Calculated properties

[r²SCAN+rVV10] MnFePt2 (space group I-4m2), -1.5% uniaxial strain along [001], other dimensions held: magnetization M = 0.15 μ_B/atom
[WC] ordered In0.5Al0.5Sb (space group Amm2): density of states N(E) averaged over approximately EF ± 0.2 eV = 0.460 states/eV per atom
[r²SCAN+D3(BJ)] AuCl (space group P42/ncm): atomic volume = 24.4 Å3/atom
[DFT (PBE)] cassiterite (stannic oxide): CBM effective mass = 0.17 m₀; vs experiment: electron mass = 0.3 m_e (density-of-states)
[PBE+D3(BJ)] WSSe (space group P-3m1), biaxial ε∥ = +2%, (0001) plane: a-axis lattice constant = 3.278 angstrom, lattice constant c = 24.74 angstrom, crystal density = 8.508 g/cm^3, average nearest-neighbour interatomic distance = 2.465 angstrom, shortest Se–neighbor distance in the first coordination shell = 2.540 angstrom, largest Se–ligand distance in the first coordination shell = 2.541 angstrom
[r2SCAN meta-GGA] ordered Ge0.25Si0.75O2 (space group Fmm2), under 6 GPa pressure (remark: doubtful): reciprocal of the direction-averaged inverse hole effective mass = 2.155 m₀
[DFT (PBEsol)] NiPtGeSi (space group Pmn21), ε_[010] = -1.5%, uniaxial: largest Ni–ligand distance in the first coordination shell = 2.949 angstrom, average lateral strain = 0.623 %
[DFT (PBEsol)] tantalum(V) oxide (space group Pmmn): static dielectric constant ε0 = 97.9; vs experiment: Ta2O5 (phase not stated): static permittivity = 26 (approximate)
[DFT (PBEsol)] Ge3SnO8 (space group C2/m) (remark: doubtful): orientationally averaged electronic relative permittivity εr,∞ = 4.527, long-wavelength index of refraction (isotropic average) = 2.128
[SevenNet-l3i5 (machine-learned potential)] Ni3PtGe2Si2 (space group Pm), biaxial ε∥ = -0.75%, (001) plane: atomic volume = 13.7 Å3/atom
[DFT (PBE)] NiCu2Al (space group P2/m), -0.5% biaxial strain in the (001) plane: atomic volume = 12.1 Å3/atom
[vdW-DF-cx] CdTlAg4La2 (space group P4/mmm), +5.4% shear deformation between [001] and [110]: theoretical band gap = 0.00 eV
[DFT (PBE)] Cu5Pd5EuK (space group Cmm2) (remark: doubtful): density of states N(E) averaged over approximately EF ± 0.4 eV = 0.507 states/eV per atom, spin polarisation of the electronic states near the Fermi level = 32.09 %
[DFT-LDA] MnTe (space group P63/mmc): ⟨vF⟩ = 3.330 10⁵ m/s, highest spin magnetic moment among all atomic sites = 4.182 Bohr magnetons; vs experiment: ordered moment = 5 μB (NiAs type, for Mn)
[DFT (PBE)] ordered CrW0.5Mo0.5N2 (space group P3m1), biaxial ε∥ = +2.4%, (0001) plane: density of states N(E) averaged over approximately EF ± 0.4 eV = 0.652 states/eV per atom, strain-induced change in total energy = 20.93 meV atom⁻¹, average in-plane stress (tensile positive) = 15.06 GPa
[DFT (PBEsol)] bct Sn (space group I4/mmm) (remark: doubtful): atomic volume = 26.1 Å3/atom; vs experiment: volume = 29.51 Å³/atom (diffraction)